DFT results

At the PET-OMat-S (machine-learned potential) level, Ga7P4As3 in R3m shows a bulk modulus B0 of 67 GPa.
At the PBEsol level, CsPbCl3 in Pnma shows an E − E(Pm-3m) of -9.70 meV/atom.
According to PBEsol, Sn2SeTe3 in #6 has a volume per atom of 29.9 Å³ per atom.
According to PBE0@PBE, reidite (SiZrO4) in I41/a (at 3 GPa) has a calculated minimum direct band gap of 7.355 eV.
According to PET-OMat-S (machine-learned potential), PbCdSeTe in R3m (at 8 GPa) has a lowest zone-centre optic mode frequency (negative when imaginary) of 76.63 cm⁻¹.
At the LDA level, VCrSi2 in #4 shows a density of states N(E) averaged over approximately EF ± 0.2 eV of 0.760 states/eV per atom.
At the PBEsol level, NaSn3 in #221 shows a heat of formation of -0.15 eV atom⁻¹.
At the PBE0@PBE level, an ultrathin sheet of WSTe (+0.5% biaxial strain in its plane) (remark: doubtful) shows an electron affinity (EA) of 2.59 eV.
At the vdW-DF level, barium nickel tetrafluoride in #36 (+0.75% uniaxial strain along [100]) (remark: doubtful) shows a conduction-band effective mass of 1.83 m0.
According to PBE+D3, K2ClBr in P4/mmm has a conduction-band effective mass of 0.42 m0.
At the PBE+D3(BJ) level, bcc elemental sodium shows a volume per atom of 33.4 Å³ per atom. Experiment gives it a volume of 37.98 Å³/atom (78 K, diffraction).
According to PBE, thortveitite-type magnesium diarsenate (+1.5% biaxial strain in the (010) plane) has a calculated energy band gap of 3.11 eV.
At the PBEsol level, Ti2InC MAX phase shows a density of states N(E) averaged over approximately EF ± 0.2 eV of 0.308 states/eV per atom.
According to PBEsol, NaTlO2 in #166 has a volume per atom of 13.5 Å³ per atom.
At the PBEsol level, BaSrFeBiO6 in #216 (at 4 GPa) (remark: not the ground state) shows a volume per atom of 13.3 Å³ per atom.
According to LDA, GaAlSb2 in #156 has a GH of 32.44 GPa, an aggregate Young's modulus Y (VRH) of 81.61 GPa, an elastic tensor component C11 of 104.5 GPa, an elastic tensor component C12 of 36.44 GPa and an elastic tensor component C13 of 25.59 GPa.
According to PBE, Nb3NiZn in I4mm (+1.6% uniaxial strain along [100]) has a volume per atom of 16.0 Å³ per atom.
According to PBEsol, CoNi3Si4 in #6 (+3% uniaxial strain along [010], other dimensions held) has a density of states N(E) averaged over approximately EF ± 0.2 eV of 0.293 states/eV per atom.
At the PET-OMat-S (machine-learned potential) level, Hg5S3Te2 in #160 shows a volume per atom of 30.9 Å³ per atom.
According to PBE+D3(BJ), TaSnSe4 in #164 (+3% biaxial strain in the (0001) plane, other dimensions held) has a ⟨dNN⟩ of 2.684 Å, a shortest Ta–X distance (X in the first shell) of 2.657 Å and a distance from Ta to its farthest first-shell neighbor of 2.657 Å.
At the PBE level, tungstia in #221 shows a GH of 126.8 GPa, an aggregate Young's modulus Y (VRH) of 321.9 GPa, an elastic tensor component C11 of 609.7 GPa, an elastic tensor component C12 of 43.32 GPa and an elastic tensor component C44 of 69.06 GPa.
At the PBEsol level, CrCoSn2 in #10 shows a volume per atom of 17.6 Å³ per atom.
According to LDA, an ultrathin sheet of WMoReS6 (+2.4% uniaxial strain in its plane, at right angles to a shortest lattice vector) has a density of states N(E) averaged over approximately EF ± 0.2 eV of 0.416 states/eV per atom.
At the PBEsol level, In3GaP4 in #38 (-1.5% biaxial strain in the (001) plane) shows a distance from Ga to its farthest first-shell neighbor of 2.418 Å and a relative change in the (001) interplanar spacing of 1.579 %.